Calculated properties

NbMo5Pt2 (P-4m2, no. 115) | PET-OMat-S (machine-learned potential) | bulk modulus 239 GPa
Hf3ZrN4 (Pm-3m, no. 221) | DFT-PBEsol | bulk modulus 282 GPa
Ga2PBi (I-42d, no. 122) | DFT-PBEsol | bulk modulus 59 GPa
MgZnO2 (R-3m, no. 166) | PET-OMAD-S (machine-learned potential) | bulk modulus 175 GPa
Hf2NbCN2 (P3m1, no. 156) | DFT-PBEsol | bulk modulus 283 GPa
zinc blende boron arsenide | DFT-PBE | bulk modulus 132 GPa; vs observed: bulk modulus = 148 GPa (zinc blende)
GaAlSb2 (P-4m2) | DFT-PBEsol | bulk modulus 53 GPa
cubic BaCl2 (Fm-3m) | PBE+D3(BJ) | bulk modulus 32 GPa; vs observed: BaCl2 (Pnma): bulk modulus = 47.2 GPa
Be3ZnTe4 (P-43m, no. 215) | DFT-PBEsol | bulk modulus 58 GPa
NbTa2 (P-3m1, no. 164) | DFT-PBEsol | bulk modulus 199 GPa
L12 ScGa3 (Pm-3m, no. 221) | PET-OMAD-S (machine-learned potential) | bulk modulus 78 GPa
antifluorite Na2Se (Fm-3m), at 1 GPa | DFT-PBEsol | bulk modulus 30 GPa
Pb4SeS3 (Pm-3m, no. 221) | DFT (LDA) | bulk modulus 64 GPa
rutile SnO2 (P42/mnm), started as rutile | DFT-PBEsol | bulk modulus 191 GPa; vs observed: bulk modulus = 212.3 GPa (cassiterite (rutile structure), 298 K, adiabatic)
wurtzite magnesium telluride | DFT (LDA) | bulk modulus 39 GPa
Cu3Au-type ZrIr3 | DFT-PBE | bulk modulus 271 GPa